Formula	Symmetry	Case	Method	Result	lab value
ordered GeS0.5Te0.5	Cm	-	DFT-PBEsol	lattice constant a 7.100 Å; lattice constant b 3.976 Å; lattice constant c 6.798 Å; density 5.594 g/cm³; mean distance to the nearest neighbour 2.594 Å; β of the conventional cell 109.4 °	-
BiSbTe2Se	R3m	-	PBE+D3(BJ)	lattice constant a 4.253 Å; lattice constant c 29.34 Å; density 7.208 g/cm³; mean distance to the nearest neighbour 2.992 Å; mean spacing of the layers 9.780 Å	-
ordered Zr0.75Ti0.25O2	I-42m	Hf incorporated on the Zr sublattice (HfZr) (4-fold site), 1-in-12 replacement	DFT-PBE	lattice constant a 5.068 Å; lattice constant c 10.56 Å; mean distance from the doped site to its 4 nearest neighbours 2.054 Å; change in volume per atom -0.094 %	-
L12 Cu3Au	-	-	DFT-PBE	lattice constant a 3.782 Å	a = 3.747 Å (L1_2, ordered)
monoclinic lanthanum tantalate	P21/c	-	DFT (LDA)	lattice constant a 7.534 Å; lattice constant b 5.491 Å; lattice constant c 7.737 Å; density 8.113 g/cm³; mean distance to the nearest neighbour 2.018 Å; β of the conventional cell 100.9 °	a = 7.701, b = 5.561 Å (monoclinic P21/c, ceramic, powder XRD, on the paper's own axes)
beta-NbNO	-	-	DFT-PBE	lattice constant a 4.996 Å; lattice constant b 5.047 Å; lattice constant c 5.212 Å; density 6.305 g/cm³; mean distance to the nearest neighbour 2.009 Å; β of the conventional cell 99.82 °	a = 4.97, b = 5.033, c = 5.193 Å (298 K, X-ray diffraction, on the paper's own axes)
Ga2In2SSe3	P3m1	As incorporated on the Se sublattice (AsSe) (site 3 of 3), doped with 8.33% arsenic	PBE+D3(BJ)	lattice constant a 3.872 Å; lattice constant c 15.97 Å; mean distance from the doped site to its 3 nearest neighbours 2.439 Å; change in volume per atom -0.662 %	-
LiRbO	P63/mmc	Hg incorporated on the Li sublattice (HgLi), 1-in-8 replacement	DFT (LDA)	lattice constant a 3.504 Å; lattice constant c 8.792 Å; mean distance from the doped site to its 3 nearest neighbours 2.308 Å; change in volume per atom 8.832 %	-
InP3 (indium triphosphide)	R-3m	-	DFT-r2SCAN	lattice constant a 7.478 Å; lattice constant c 10.11 Å	a = 7.449, c = 9.885 Å
2H-molybdenum diselenide	P63/mmc	In incorporated on the Mo sublattice (InMo), doped with 25% indium	r2SCAN+D3(BJ)	lattice constant a 3.379 Å; lattice constant c 13.07 Å; mean distance from the doped site to its 6 nearest neighbours 2.691 Å; change in volume per atom 5.194 %	-
Co	Fm-3m	Zn substituting for Co, 1 in 27	DFT-PBEsol	lattice constant a 3.473 Å; mean distance from the doped site to its 12 nearest neighbours 2.498 Å; change in volume per atom 0.650 %	-
2H-tungsten ditelluride	-	-	r2SCAN+rVV10	lattice constant a 3.539 Å; lattice constant c 14.21 Å; density 9.458 g/cm³; mean distance to the nearest neighbour 2.723 Å; mean spacing of the layers 7.107 Å	WTe2 (orthorhombic, Pmn21): density = 9.51 g/cm³
ordered SnS1.75Se0.25	Pm	Sb incorporated on the Sn sublattice (SbSn) (site 4 of 4), 1-in-8 replacement	r2SCAN+D3(BJ)	lattice constant a 6.383 Å; lattice constant b 3.692 Å; lattice constant c 11.97 Å; mean distance from the doped site to its 6 nearest neighbours 2.647 Å; change in volume per atom 0.439 %	-
Mg2Cd3Hg3Se8	P222	-	DFT-PBE	lattice constant a 6.156 Å; lattice constant b 6.188 Å; lattice constant c 12.35 Å	-
GaAs (gallium arsenide)	-	-	DFT-r2SCAN	lattice constant a 5.669 Å	a = 5.653 Å (single crystal, n-type, net donors 1e16 cm-3)
ordered Cd0.5Hg0.5S	P-4m2	Au incorporated on the Cd sublattice (AuCd), 1-in-8 replacement	DFT-r2SCAN	lattice constant a 4.172 Å; lattice constant c 5.875 Å; mean distance from the doped site to its 4 nearest neighbours 2.468 Å; change in volume per atom -0.897 %	-